Calculated properties

HSE06 gives TiC₅₃ (F-43m, no. 216) a formation enthalpy of 0.24 eV atom⁻¹. HSE06 with spin-orbit coupling gives NaBiS₂ (C2/c, no. 15) a difference between the direct and fundamental band gaps (HSE06+SOC) of 0.05 eV and a HSE06 energy gap without minus with spin-orbit interaction of 0.70 eV. r2SCAN gives Sc₅Pd₄Pt₅ZnSn₄(110) (Imm2, no. 44) a surface energy σ of 1.32 J/m2. r²SCAN, against HSE06's band edges gives O vacancy in HgTiO3 (P21/c) a donor CTL below the CB minimum of 1.82 eV and a deepest defect level measured from the nearest band edge of 1.72 eV. r²SCAN+rVV10 predicts that DyTiO3Cl (C2/m) has a shear modulus of 46 GPa and a Young's modulus E of 121 GPa. r2SCAN gives ScHfZn₄ (F-43m, no. 216) a shear modulus of 67 GPa and a Young's modulus E of 166 GPa. r2SCAN gives GdBiO₃ (Ama2, no. 40) an atomic volume of 18.2 Å³ per atom. RPBE predicts that Li₃IrPd₄Cd₄In₄(110) (Fm-3m, no. 225) has an E_ads(C) from RPBE of 2.76 eV. r2SCAN gives double perovskite Sr₂FeWO₆(11-2) a work function Φ of 3.65 eV. r2SCAN predicts that Zr₅Pt₂In₄(110) (Pnma, no. 62) has a surface energy σ of 1.68 J/m2. r²SCAN+U predicts that NiTeO₃ (Pbca, no. 61) has an atomic volume of 14.1 Å³ per atom. HSE06 predicts that Rb₃DySc₂O₆ (P6₃/mcm, no. 193) (remark: 4f levels left out) has a calculated band-gap energy of 5.12 eV. r2SCAN gives Ca₃SiO₅ (I4/mcm, no. 140) a mass density of 3.47 g/cm^3 and a cohesive energy (E_coh) of 6.03 eV atom⁻¹. Measurements on Ca3SiO5 (hatrurite, R3m) find a density of 3.139 g/cm³ (298 K). HSE06 gives α-GeSe (Pnma, no. 62) a calculated minimum direct band gap of 1.41 eV and a calculated SOC-corrected band gap of 1.08 eV. Measurements on GeSe (Pnma) find a smallest direct gap of 1.15 eV (single crystal, room-temperature absorption) and a band gap of 1.2 eV (optical). PBEsol gives LiMg2Hf2TaN6 (Fddd) a shear modulus of 145 GPa and a Young's modulus E of 351 GPa. r2SCAN gives NaNiVO₄ (Imma, no. 74) a site magnetic moment (max.) of 1.63 Bohr magnetons, a spontaneous magnetization of 0.00 T and an energy advantage of parallel spin alignment over the best alternative arrangement of -3 meV per magnetic atom.